formula; space group; theory; remark; result; observed
rock-salt LaS; -; r2SCAN0; -; volume 25.3 Å³/atom; volume 24.24 Å³/atom (diffraction)
chalcopyrite As2SiZn; -; r2SCANh; of the electrons alone, at long wavelengths; "refractive index 3.20; birefringence 0.0259"; refractive index 3.1 (experimental value quoted from a compilation)
pyrite-type MnS2; -; DFT-r2SCAN; -; formation energy -0.72 eV/atom; formation enthalpy -53.5 kcal/mol (298 K)
fluorite-type CoSi2; -; DFT-r2SCAN; -; lattice constant a 5.314 Å; a = 5.365 Å
LiIO3; P63; revPBE; -; volume 15.6 Å³/atom; volume 13.44 Å³/atom (diffraction)
Cl3Er; C2/m, No. 12; HSEsol; -; volume 32.1 Å³/atom; -
scacchite (MnCl2); R-3m; DFT (LDA); -; "lattice constant a 3.542 Å; lattice constant c 17.047 Å"; a = 3.711, c = 17.59 Å (scacchite, 298 K, X-ray diffraction)
I6Pb5S2; C2/m, No. 12; revPBE; it relaxed far from the starting structure; calculated least direct gap 2.17 eV; optical gap 2.0 eV (single crystal, 298 K, approximate value, reflectance)
chalcopyrite CuInSe2; -; DFT-r2SCAN; -; volume 24.5 Å³/atom; volume 24.26 Å³/atom (diffraction)
monazite O4PSm; -; BLYP; of the electrons alone, at long wavelengths; "refractive index 1.85; birefringence 0.0799"; -
InKS2; C2/c, No. 15; SCAN; -; "lattice constant a 11.041 Å; lattice constant b 11.041 Å; lattice constant c 14.991 Å; cell angle β 100.65 degrees"; -
OPb; P4/nmm, No. 129; BLYP; it relaxed far from the starting structure; calculated least direct gap 2.29 eV; smallest direct gap 2.84 eV (300 K, optical absorption)